| Crystal | Symmetry | Case | Functional | Result | lab value |
|---|---|---|---|---|---|
| Mg$_6$Rh$_5$ | Immm | - | r²SCAN, with independent particles | optical constant k of the film at 193 nm 1.21; refractive index n of the film at 193 nm 0.89 | - |
| GeTe$_2$ | P$\bar{3}$m1 | - | optB86b-vdW | frequency of the lowest-lying optic mode at the zone centre 107 cm^-1; highest Γ-point phonon frequency without LO–TO splitting 157 cm^-1 | - |
| MgZr$_4$N$_5$ | I4/m | (310) surface | DFT (r2SCAN) | γ$_{surf}$ 1.6 J/m² | - |
| wurtzite-kesterite Ag$_2$ZnSiS$_4$ | - | - | ensemble Monte Carlo (on r²SCAN's valleys corrected by HSE06) | electron velocity roll-off from the peak field E$_p$ to 2E_p 38 %; electron peak velocity v$_{peak}$ 1.76 10⁷ cm/s; field required for 90% of maximum electron velocity 51 kV/cm; MC-simulated electron mobility μ$_n$ along the applied field 430 cm2/V·s; threshold field E$_{th}$ for peak electron velocity 67 kV/cm; ensemble-averaged electron energy at a field strength of 100 kV/cm 0.572 eV | - |
| Cu$_2$CoSiO$_5$ | C2/m | - | r²SCAN+U | highest Γ-point phonon frequency without LO–TO splitting 964 cm^-1; IR intensity ratio I$_{max}$/ΣI 17 %; IR intensity of the strongest mode 873 km/mol per formula unit; total IR intensity per unit volume 50.83 km/mol per Å³ | - |
| rhombohedral LaAlO3 | R-3c | - | r²SCAN with independent particles and HSE06's gap, at long wavelengths | Δn(ω→0) in the IPA 0.016; n(0) (IPA) 2.02 | refractive index 2 (single crystal, at 611 nm) |
| Ruddlesden-Popper Sr$_2$IrO$_4$ | - | - | DFT (r2SCAN) | shear modulus of elasticity 51 GPa; Young's modulus 137 GPa | - |
| LiNb7O12 | P21/c | - | r²SCANh | volume 13 Å³ per atom | - |
| TmCuTe2 | P3m1 | - | DFT (r2SCAN) | formation energy from the elements -1.0 eV atom⁻¹ | - |
| α-W | - | spin-orbit: if heavy | the bands' velocities (r²SCAN, with PBEsol's spin-orbit correction) | plasma frequency ω$_p$ (r²SCAN, with any spin-orbit correction) 6.77 eV | - |
| AlTi$_3$N$_4$ | Pm$\bar{3}$m | - | DFT (r2SCAN) | relative spread of the superconducting gap over the Fermi surface (r2SCAN, with any SOC correction) 96 %; clean-limit λ$_L$ (r2SCAN, SOC-corrected where applicable) 39 nm; ξ$_0$ (clean limit, r2SCAN + any SOC correction) 52 nm; λ$_{ep}$⟨(ħω)²⟩ in r²SCAN, including any correction for spin–orbit coupling 1119 meV²; ω$_{ln}$ 30.6 meV | - |
| MAX-phase V$_2$GeC | - | - | phonons alone in r²SCAN, at 300 K | electronic mean free path ℓ at T = 300 K calculated with r²SCAN 4.6 nm | - |
| As | P6$_3$/mmc | - | r²SCAN+D4 | volume 30 Å³ per atom | As (R-3m): volume 21.53 Å³/atom (diffraction) |
| Mn$_3$Co$_4$Ge | I4/mmm | - | DFT (r2SCAN) | formation energy from the elements -0.2 eV atom⁻¹ | - |
| RbCu3Se2 | C2/m | - | hybrid DFT (HSE06) | net magnetization 0.0 μ_B/atom | - |
| GaNb$_3$O$_9$ | Pmc2$_1$ | - | r²SCAN, of the electrons alone, at long wavelengths | birefringence magnitude 0.183; n 2.261 | - |
| Nd$_3$Cu$_4$Sn$_4$ | Immm | - | r²SCAN+rVV10 | formation energy from the elements -0.6 eV atom⁻¹ | - |
| Pt$_2$SnBi$_3$ | Pm | - | r²SCAN+rVV10, from the optical spectrum | plasma frequency of the conduction electrons 4.38 eV | - |
| Gd$_5$Te$_7$ | C2/m | - | Boltzmann equation in r²SCAN | fractional contribution of intermode tunnelling to κ$_{ph}$ at T = 300 K from the phonon Boltzmann equation in r2SCAN 10.37 %; mean fractional phonon linewidth ⟨Γ/ω⟩ at T = 300 K from r²SCAN 1.8 % | - |
| Ti$_6$AlSi | P$\bar{6}$m2 | - | DFT (r2SCAN) | volumetric mass density 4.44 g/cm³; energy above the convex hull of competing phases 34 meV per atom; atomisation energy per atom 4.93 eV atom⁻¹; electronic DOS g(E$_F$) 0.61 per eV per atom | - |
| BaAl2O(BO3)2 | R32 | - | r²SCAN0 | volume 15 Å³ per atom | - |
| KScTe$_4$ | P4/nbm | - | hybrid DFT (HSE06) | computed smallest direct gap 1.24 eV | - |
| Cu$_2$Mn$_3$O$_8$ | C2/m | - | DFT (r2SCAN) | largest local moment 2.50 μ_B; J$_s$ 0.00 T; lowest energy among non-FM spin configurations, referenced to FM -2 meV per magnetic atom | - |
| Rh3In2S2 | R-3m | - | isotropic Eliashberg theory in r²SCAN | T$_c$ from the isotropic Eliashberg equations using r2SCAN with any SOC correction applied 0.5 K | - |